| Crystal | Symmetry | Case | experimental value | Theory | Remark | Result |
|---|---|---|---|---|---|---|
| Li₂NbO₃ | C2/m | Zn(Li) defect (site 3 of 3), 1 in 12 | - | r²SCAN | - | substitution energy 3.0 eV |
| K₂HfH₆ | P6̄2m | (101̄0) surface plane, 16.3 Å film | - | HSE06 | - | surface energy 0.4 J/m² |
| Sc₄Pd₅Ag | P4/mmm | (110) surface plane, 7.0 Å film | - | PBEsol | - | density of states within about 0.2 eV of the Fermi level 0.621 states/eV per atom |
| ordered Cs₀.₅Rb₁.₅CuP | Pm | Ba(Cs) defect, 1 in 4 | - | HSE06 | - | calculated widest gap near the Fermi level 1.658 eV; calculated gap between filled and empty levels 0.000 eV |
| BaRh₂P₂ | I4/mmm | Ni(Rh) defect, 1 in 10 | - | HSE06 | - | substitution energy 1.0 eV |
| Ba₂MgAu | - | (110) surface slab, about 8 Å thick (on the ordered crystal's own axes), with Ag for the outermost Au | - | MGGAC | - | density of states within about 0.2 eV of the Fermi level 1.077 states/eV per atom |
| wurtzite indium(III) phosphide | P6₃mc | As(P) defect, 1 in 18 | InP (P63mc): band gap 1.42 eV (nanostructure, 300 K, photoluminescence) | OFR2 | - | calculated widest gap near the Fermi level 0.693 eV; calculated gap between filled and empty levels 0.693 eV |
| Zr₈Al₂C₃N₃ | P3̄m1 | P(C) defect (site 1 of 2), 1 in 9 | - | r²SCAN-L | - | density of states within about 0.4 eV of the Fermi level 0.312 states/eV per atom |
| NiAs-type BaO | P63/mmc | (10-10) surface, 6.5 Å film | - | BLYP | doubtful: it includes the strain energy of another functional's geometry | surface energy 0.6 J/m² |
| MgLa₂Co₂ | Immm | (010) surface plane, 5.7 Å film | - | AM05 | doubtful: it includes the strain energy of another functional's geometry | surface energy 1.1 J/m² |
| In₃GaAl₈As₁₂ | Cm | - | - | r²SCAN | - | hole mass (harmonic mean over directions) 0.220 m_e; energy of mixing from InAl2As3 and GaAl2As3 in the Imm2 structure 2.595 meV/atom |
| MgAuO₂ | Cmmm | - | - | r²SCAN | - | volume 12 Å³ per atom |
| ZrCo₂BSi | I4mm | Ga(B) defect, 1 in 5 | - | r²SCAN | - | lattice constant a 3.650 Å; lattice constant c 9.125 Å; mean distance from the doped site to its 5 nearest neighbours 2.289 Å; change in volume per atom 3.910 % |
| Ti₂Co₃NiSi₃Ge | P1 | - | - | r²SCAN+rVV10 | - | energy of formation -0.5 eV per atom |
| Ti₂PdS₆ | P1̄ | nanosheet, 2 layers | - | HSE06+D3 | - | mean distance to the nearest neighbour 2.280 Å; height between the outermost atoms 9.164 Å; mean spacing of the layers 5.712 Å |
| TaNi₉Zn₂ | P4/mmm | In(Zn) defect, 1 in 8 | - | r²SCAN | - | density of states within about 0.4 eV of the Fermi level 0.659 states/eV per atom; spin polarisation near the Fermi level -45.78 %; net spin moment of the cell 8.156 μB; largest spin moment on one atom 0.513 μB |